Computed values

C1 Sn5 in P3m1; DFT-LDA; N(E) within ~0.2 eV of EF 0.300 states/eV per atom
body-centered cubic molybdenum; r2SCAN meta-GGA; volume 15.7 Å³ per atom [measured: volume = 15.57 Å³/atom (diffraction)]
TiSiO4 in P63, on the lattice of GeSiO4; GGA-PBEsol; theoretical smallest direct gap 4.326 eV
Cd1 S1 Sn1 Te1 in R3m; r2SCAN meta-GGA; N(E) within ~0.2 eV of EF 0.049 states/eV per atom
L12 PtNi3; GGA-PBE; N(E) within ~0.2 eV of EF 1.580 states/eV per atom; spin polarization ratio near the Fermi energy -65.16 %; largest atomic spin magnetic moment 0.709 μ_B
NiSi2 (nickel disilicide) in Fm-3m, (111)-plane biaxial strain: +1%; SevenNet-l3i5 (machine-learned potential) (remark: without LO-TO splitting); highest phonon wavenumber at q = 0 (without LO–TO splitting) 273 1/cm
Ta1 Te4 W1, atomically thin sheet, in-plane strain: +2%, biaxial; revPBE; workfunction 4.66 eV
Cs1 Rb3 Se6 in Cm, (001)-plane biaxial strain: -4.5%; GGA-PBEsol; theoretical smallest direct gap 0.780 eV
TiWO5 in Amm2, +1.5% biaxial strain in the (100) plane; GGA-PBE; longest O bond length in the first coordination shell 2.052 Å; ε⊥ (normal to the (100) plane) -0.174 %
Al3 As1 Ga1 Sb3 in Cm, (100)-plane biaxial strain: +2%; GGA-PBEsol; volume 28.3 Å³ per atom
InGa2N3 in P3m1, +1% biaxial strain in the (0001) plane; GLLB-SC; CBM effective mass 0.12 m0
Na1 Sb1 in P4/mmm, (001)-plane biaxial strain: +1%; PET-OMat-S (machine-learned potential); elastic strain energy 1.016 meV atom⁻¹; mean biaxial stress (tension positive) 0.615 GPa